First-principles data

| Compound | Symmetry | Case | Functional | Remark | Result | measured |
|---|---|---|---|---|---|---|
| Pt₂SSe₃ | P1̄, No. 2 | - | r2SCAN+rVV10 | doubtful: it includes the strain energy of another functional's geometry | energy relative to the Pm ordering -1.037 meV atom⁻¹ | - |
| MgZnO₂ | P3m1, No. 156 | P3m1 order with 33% unlike pairs | rigid-ion Morse (force field) | - | volume 11.8 A^3/atom | - |
| ScNi2 | Fd-3m | - | DFT-PBE | - | volume 13.8 A^3/atom | volume 13.72 Å³/atom (diffraction) |
| Na3OCl | Pm-3m | +2% biaxial strain in the (111) plane | DFT-PBEsol | - | lattice parameter a 4.523 Å; crystallographic density Dx 2.163 g/cm3; mean nearest-neighbour distance 2.442 Å; minimum first-shell coordination distance d_min of O 2.261 Å; longest O bond length in the first coordination shell 2.261 Å; (111) out-of-plane strain -1.341 % | unstrained Na3OCl (Pm-3m): a = 4.5 Å |
| CsCl-type NiAl | - | - | DFT (LDA) | - | density of electronic states g(E) within roughly 0.2 eV on either side of the Fermi level 0.390 states/eV per atom; ⟨vF⟩ 7.717 10⁵ m/s; shear modulus (VRH average) 83.09 GPa; E_Hill 216.9 GPa; second-order elastic constant C11 240.0 GPa; second-order elastic constant C12 158.2 GPa | shear modulus 71.5 GPa (B2, 298 K), Young's modulus 188 GPa (polycrystal, 298 K), C11 212 GPa (B2, single crystal, 298 K), C12 143.2 GPa (single crystal) |
| Al2Cd | I4/mmm | - | PBE+D3(BJ) | - | volume 18.0 A^3/atom | - |
| Ca₂TiVO₆ | P4/mmm, No. 123 | on the lattice of Sr2TiVO6 | SCAN | - | net magnetization 0.10 μ_B/atom | - |
| Cs₂LiInCl₆ | R3̄m, No. 166 | +0.8% biaxial strain in the (0001) plane | HSE06@PBE | - | calculated band gap Eg 4.73 eV | - |
| L12 AuAg₃ | - | - | DFT-r2SCAN | - | density of electronic states g(E) within roughly 0.2 eV on either side of the Fermi level 0.290 states/eV per atom | - |
| NaLiTa₂O₆ | R32, No. 155 | - | DFT-PBE | - | volume 11.6 A^3/atom | - |
| D022 TiAl₃ | I4/mmm, No. 139 | - | LAK | doubtful: it includes the strain energy of another functional's geometry | relative total energy (C2/m phase taken as zero) -274.7 meV atom⁻¹ | - |
| Ta₂SbVO₁₀ | Pm, No. 6 | at 10 GPa | SevenNet-0+D3(BJ) (machine-learned potential) | - | volume 11.4 A^3/atom | - |